DFT results

We ran r2SCAN on SnTa3 [Pm-3n, cubic] and found that its atomic volume is 18.5 Å3/atom. Measurements on it find a volume of 18.36 Å³/atom (diffraction).
When orthorhombic LuAP is calculated with r2SCAN, the D_calc is 8.37 g/cm^3, the energy relative to the most stable decomposition products is 8 meV/atom and the atomization energy per atom is 6.90 eV/atom. Measurements on it find a density of 8.34 g/cm³ (perovskite, single crystal).
We ran r2SCAN on the Al2O7Rh2Zn(0001) surface [P63mc, hexagonal] (remark: may be polar) and found that its surface formation energy is 1.87 J/m2.
We ran our DFT code (PBEsol) on SiO2: α-quartz with 2 O added, structure f16abb and found that its net change in energy since the start is -3.15 eV.
When CaGa2O4 [Fd-3m] is calculated with r2SCAN, the atomic volume is 11.7 Å3/atom. In experiments on CaGa2O4 (P21/c), the volume is 13.29 Å³/atom (diffraction).
We ran r2SCAN on CdGeS4Sr [Ama2, orthorhombic] and found that its net spin moment is 0.00 Bohr magnetons per atom.
We ran HSE06 defect energies in mass action on 4H-SiC, doped with 10^17.9 cm⁻³ Al, grown at 1400 °C with anion share 1 and 10^−2.5 bar of hydrogen, annealed at 1400 °C (remark: hydrogen from H2 or its compound with the anion, whichever gives it the lower chemical potential; an upper limit) and found that its log10(compensating charge concentration [cm^-3]) is 12.
We ran our DFT code (r2SCAN) on Zn-doped InSe (10^16.2 cm⁻³) grown at 370 °C with an anion share of 1 and found that its log₁₀ of the free-hole density nh in cm⁻³ is 16.16, its acceptor binding energy is 0.0880 eV and its dopant supersaturation is 0.112 eV.
We ran r2SCAN+rVV10 on the θ-tantalum mononitride(20-21) surface [P-6m2, hexagonal] and found that its surface formation energy is 3.62 J/m2.
We ran r2SCAN+rVV10 on CCdTa2 [P63/mmc, hexagonal] and found that its atomic volume is 15.3 Å3/atom.
We ran r2SCAN+rVV10 on Cl6ErLu [C2, monoclinic] and found that its D_calc is 4.02 g/cm^3 and its energy relative to the most stable decomposition products is 4 meV/atom.
When α-NaAlO2 [R-3m] is calculated with r2SCAN, the calculated smallest direct gap is 5.98 eV.
When I2S2Ta [P-1, triclinic] is calculated with r2SCAN+rVV10, the formation enthalpy is -0.70 eV/atom.
When Mg-doped GaAs (2×10¹⁶ cm⁻³) under +0.6% strain is calculated with VASP (r2SCAN) (remark: the next with an even envelope), the energy difference between the ground state and the next level is 14.4 meV.
When K2NaSb [P63/mmc, hexagonal] is calculated with r2SCAN, the formation enthalpy is -0.59 eV/atom.
We ran r2SCAN+rVV10 on BO3Tl [C2/c, monoclinic] and found that its formation enthalpy is -1.69 eV/atom.
When sodium tetrafluoroantimonate [Cmm2, orthorhombic] is calculated with r2SCAN, the ε_elec from r2SCAN is 2.19.
When the NaP4Ti3(01-18) surface [R-3m, rhombohedral] is calculated with r2SCAN, the surface formation energy is 0.68 J/m2.
When La6O12W [R-3, rhombohedral] is calculated with r2SCAN, the net spin moment is 0.00 Bohr magnetons per atom.
We ran our DFT code (PBEsol) on Si: silicon with 2 C and 2 O added, structure 5b5c28 and found that its net change in energy since the start is -0.27 eV.
When the (010) surface of Ba2La7In3O3 [Cmmm] (another cut) is calculated with PBE, the surface formation energy is 0.66 J/m2.
We ran VASP (PBE+U) on Pd(100)|NiO|MgO and found that its WF is 3.33 eV, its E_ord is 42.4 meV, its film force per unit width is -10.8 N/m and its work of separation is 0.760 J/m2.
When GaN, doped with 10^15 cm⁻³ Mg, grown at 1400 °C with anion share 1 and 10^0 bar of hydrogen, annealed at 1400 °C is calculated with VASP (PBEsol) (remark: hydrogen from H2 or its compound with the anion, whichever gives it the lower chemical potential), the acceptor binding energy is 0.218 eV.
We ran HSE06+D3 on tetradymite-type Bi2Se2Te and found that its calculated smallest direct gap is 1.04 eV, its D_calc is 8.08 g/cm^3 and its energy relative to the most stable decomposition products is 40 meV/atom. As measured, it has a density of 7.94 g/cm³ (skippenite, calculated from X-ray cell). As measured, Bi2Se2Te (alloy, R-3m) has a band gap of 0.25 eV (ARPES at 10-80 K).